Computed values

Task: estimate the HSE06+D3(BJ) result for the (110) surface of rock-salt CsCl (Fm-3m) (7.5 Å film).
Answer: calculated lowest direct bandgap 5.001 eV
As measured, bulk CsCl (CsCl type, Pm-3m) has a band gap of 8.3 eV (mostly low-temperature values).

Task: estimate the HSE06@PBE result for the (111) surface of cubic SrF2 (Fm-3m) (10.1 Å film).
Answer: calculated lowest direct bandgap 8.378 eV

Task: estimate the PBE result for the (11-20) hexagonal ordered Sn0.5Si0.5C surface (P6_3mc, hexagonal) (8.4 Å thick).
Answer: calculated lowest direct bandgap 0.384 eV

Q: What does rev-vdW-DF2 give for the (0001) α-quartz GeO2 surface (9.6 Å thick)?
A: The calculated lowest direct bandgap is 3.429 eV.
Measurements on bulk GeO2 (hexagonal, quartz type, P3121) find a band gap of 6.6 eV.

Task: estimate the PBEsol result for the (11-20) rhombohedral ordered Mg0.5Cd0.5S surface (R3m, rhombohedral) (4.1 Å thick).
Answer: calculated lowest direct bandgap 2.776 eV

Q: What does PBEsol give for the (100) tetragonal ordered Hf0.5Ti0.5O2 surface (I-4m2, tetragonal) (5.8 Å thick)?
A: The calculated lowest direct bandgap is 2.791 eV.

Q: What does HSE06@PBE give for the (010) monoclinic AlB2N3 surface (Cc, monoclinic) (12.1 Å thick)?
A: The calculated lowest direct bandgap is 3.866 eV.

Task: estimate the PBE0@PBE result for the (010) surface of Nb2O5 (Pmmn) (19.3 Å film).
Answer: calculated lowest direct bandgap 4.627 eV
When bulk Nb2O5 (orthorhombic T-phase, Pbam) is measured, the band gap is 3.42 eV (powder, UV-vis spectroscopy).